zinc silicon nitride (ZnSiN2) (P3m1), (0001) in-plane biaxial strain of +2% by GGA-PBEsol => C13 81.67 GPa, C33 368.6 GPa, C44 73.97 GPa, E_strained − E_unstrained 9.352 meV per atom, mean in-plane stress σ∥ (positive = tensile) 7.559 GPa, isotropic Poisson ratio (VRH) 0.268
B1 scandium phosphide by GGA-PBEsol => crystal density 3.478 g/cm^3, average nearest-neighbor distance 2.627 Å, unit-cell edge length a 5.254 Å, average distance from the P site to its 6 nearest neighbors 2.627 Å [experimental value: density 3.365 g/cm³ (NaCl type, powder, x-ray density), a = 5.312 Å (diffraction)]
InAlPAs (Pmm2) by HSE06@PBE => calculated minimum vertical band gap 1.828 eV
zinc-blende boron phosphide (F-43m) by WC => calculated minimum vertical band gap 3.406 eV [experimental value: BP (F-43m): smallest direct gap 4.25 eV (film, photo- and electroreflectance)]
ZrSiC2 (R3m) by rev-vdW-DF2 => mh* (harmonic average over directions) 0.750 m₀
rhombohedral barium titanate, -3% uniaxial deformation along [0001] by PET-MAD-S 1.6 (machine-learned potential) => E_strained − E_unstrained 8.988 meV per atom, σ_uniaxial (tensile > 0) -7.643 GPa
Li2ZnGe (F-43m) by PET-OMat-S (machine-learned potential) => volume 14.6 Å3/atom [experimental value: volume 14.28 Å³/atom (diffraction)]
TiTaCu2 (P-6m2) by PET-OMAD-S (machine-learned potential) (remark: without LO-TO splitting) => top zone-centre optical mode 234 cm⁻¹